DFT results

[rev-vdW-DF2] Y2CS in R-3m: mean atomic volume = 18.7 Å^3/atom
[HSE06] MnPdNi4 in F-43m (remark: doubtful): E_f = -0.13 eV/atom
[HISS] HfMnAu4 in C2/m, +4.5% shear deformation between [010] and [100]: magnetization M = 0.78 μB per atom
[r2SCAN] BaSiO3 in P2_12_12_1: orientationally averaged electronic relative permittivity εr,∞ = 2.842, directionally averaged long-wavelength refractive index = 1.686 [expt.: refractive index = 1.67]
[PBEsol] Ca3MgC4N8 in R-3m: E_f = -0.87 eV/atom
[DD-RSH-CAM] CsKSe in F-43m, in the CsKS lattice: computed lowest direct band-gap energy E_dir = 4.506 eV
[r2SCAN] AlIrF6 in R-3: mass density = 6.127 g/cc, mean nearest-neighbour (NN) spacing = 1.832 angstrom, unit cell dimension a = 4.869 angstrom, unit cell dimension c = 13.20 angstrom, mean bond length at the Ir site for 6-fold coordination = 2.018 angstrom, mean bond length at the Al site for 6-fold coordination = 1.806 angstrom
[HSE06] Ga2SeTe2 in Imm2, at 2 GPa: computed lowest direct band-gap energy E_dir = 2.009 eV [expt.: Ga2SeTe2 (defect zincblende with ordered vacancy planes, F-43m) at ambient pressure: band gap = 1.22 eV (optical transmission and reflectance)]